compound, space group, functional, remark, result, observed
C₄H₃IN₂, #62, rVV10, without LO-TO splitting, highest-frequency Γ mode without LO–TO splitting 3077 cm^-1, -
GeF₄, #217, DFT (LDA), -, volume 13.5 Å^3/atom, volume = 16.50 Å³/atom (diffraction)